Computed values

Q: What does revTPSS give for a free-standing 2D crystal of monoclinic ordered BiSbS$_{1.5}$Te$_{1.5}$ (C2/m) (1 layer thick)?
A: The average electron effective mass is 0.13 m_0.

Task: estimate the PBE+D3(BJ) result for a free-standing 2D crystal of monoclinic AsP (C2) (2L).
Answer: cleavage energy 0.67 J/m²

Task: estimate the r2SCAN result for O substituting for N in Hf2CN (R-3m) (1 in 7).
Answer: energy of substitution -1.46 eV

Q: What does PBE give for the (010) surface of TaWMo2Si8 (Cmm2) (11.8 Å film)?
A: The N(E) within ~0.2 eV of E$_F$ is 0.393 states/eV per atom.

Q: What does r2SCAN give for Sn substituting for Si in Ta2SiGe (Pmm2) (1 in 8)?
A: The N(E) within ~0.4 eV of E$_F$ is 0.386 states/eV per atom.

Task: estimate the rev-vdW-DF2 result for substitutional Ga on the Pb site (Ga$_{Pb}$) (site 1 of 2) in trigonal Pb$_2$CdI$_6$ (P3m1) (1-in-8 replacement) (remark: doubtful: the moment doesn't fit the electron count, so bands are partly filled on this k-mesh).
Answer: net spin magnetic moment per cell 0.784 μ_B and largest atomic spin magnetic moment 0.211 μ_B

Q: What does PBE give for trigonal SnGe$_4$Si (P3m1)?
A: The lowest zone-center optical phonon frequency (negative if imaginary) is 46.49 cm⁻¹.

Task: estimate the rev-vdW-DF2 result for a free-standing 2D crystal of monoclinic Ni$_3$Cl$_5$Br (Cm) (1 layer thick).
Answer: magnetic moment 0.67 μ_B/atom

Task: estimate the LDA result for substitutional Ta on the Nb site (Ta$_{Nb}$) in trigonal Nb$_2$CN (P$\bar{3}$m1) (+2% biaxial strain in the (0001) plane, 1/18 doping) (remark: doubtful: it includes the strain energy of another functional's geometry).
Answer: energy of substitution -0.02 eV

Q: What does GW (G0W0 from PBE) give for tetragonal ordered AlP$_{0.25}$As$_{0.75}$ (I$\bar{4}$2m)?
A: The computed band gap E$_g$ is 2.01 eV.

Q: What does LAK give for rock-salt SrSe(110) (8.8 Å slab)?
A: The electron affinity is 2.06 eV.
Experiment gives SrSe (Fm-3m) an electron affinity of 1.77 eV (temperature dependence of conductivity and thermionic emission).

Task: estimate the PBE result for a neutral In-site vacancy (V$_{In}$) in rhombohedral InGaZnO$_4$ (R3m) (supercell size: 28 atoms).
Answer: net spin magnetic moment per cell 3 μ_B and largest atomic spin magnetic moment 0.305 μ_B

Task: estimate the PBEsol result for Zr substituting for Ti in Ba2TiSnO6 (Amm2) (1 in 4).
Answer: computed maximum gap around the Fermi energy 2.155 eV and computed energy gap between occupied and unoccupied states 2.155 eV

Q: What does PBE+D3(BJ) give for the (10-10) surface of LuF3 (P-3m1) (9.9 Å film)?
A: The valence band maximum below the vacuum level is 8.69 eV.

Q: What does LDA give for hexagonal PdNiSi (P$\bar{6}$2m)?
A: The N(E) within ~0.4 eV of E$_F$ is 0.234 states/eV per atom.

Q: What does PET-OMat-S+D3(BJ) (machine-learned potential) give for monoclinic ordered In$_{0.5}$Ga$_{0.5}$Se (C2/m)?
A: The lowest zone-center optical phonon frequency (negative if imaginary) is 38.44 cm⁻¹.

Q: What does r²SCAN+D3(BJ) give for tetragonal InAgTe$_2$(100) (P$\bar{4}$2$_1$m) (3.7 Å slab) (remark: doubtful: it includes the strain energy of another functional's geometry)?
A: The surface energy γ is 0.39 J/m².

Task: estimate the GFN1-xTB (tight binding) result for a neutral Ge-site vacancy (V$_{Ge}$) in trigonal GeSi$_3$C$_3$Sn (P3m1) (-1.5% biaxial strain in the (0001) plane of the ordered structure, 32-atom supercell).
Answer: N(E) within ~0.4 eV of E$_F$ 0.126 states/eV per atom

Q: What does SevenNet-0 (machine-learned potential) give for a neutral Zn vacancy in ZnO (R3m) (under +1% of biaxial strain in the (111) plane, 32-atom cell, O-rich)?
A: The ΔE$_f$ is 2.51 eV.

Task: estimate the PBE result for cubic perovskite SrTaO$_3$ (Pm$\bar{3}$m).
Answer: computed band gap E$_g$ 0.00 eV

Q: What does PBE+D3(BJ) give for a free-standing 2D crystal of monoclinic Bi$_2$InSbTe$_3$Se$_3$ (Cm) (2L)?
A: The computed min. direct gap is 0.642 eV.

Task: estimate the PBEsol result for substitutional Cu on the Pd site (Cu$_{Pd}$) (9-fold site) in hexagonal MgCePd (P$\bar{6}$2m) (1-in-9 replacement).
Answer: N(E) within ~0.4 eV of E$_F$ 3.115 states/eV per atom, electron spin polarization in an energy window around E$_F$ 46.96 %, net spin magnetic moment per cell 6.699 μ_B and largest atomic spin magnetic moment 0.629 μ_B

Q: What does PBEsol give for rhombohedral ordered Mg$_{0.25}$Zn$_{0.75}$O(11$\bar{2}$0) (R3m) (6.4 Å slab)?
A: The surface energy γ is 1.12 J/m².

Q: What does r2SCAN give for tetragonal LaScCo$_2$Te$_2$ (P$\bar{4}$m2) (remark: doubtful: it includes the strain energy of another functional's geometry)?
A: The enthalpy of mixing ΔH$_{mix}$ from the F$\bar{4}$3m end members ScCoTe and LaCoTe is 77.14 meV/atom.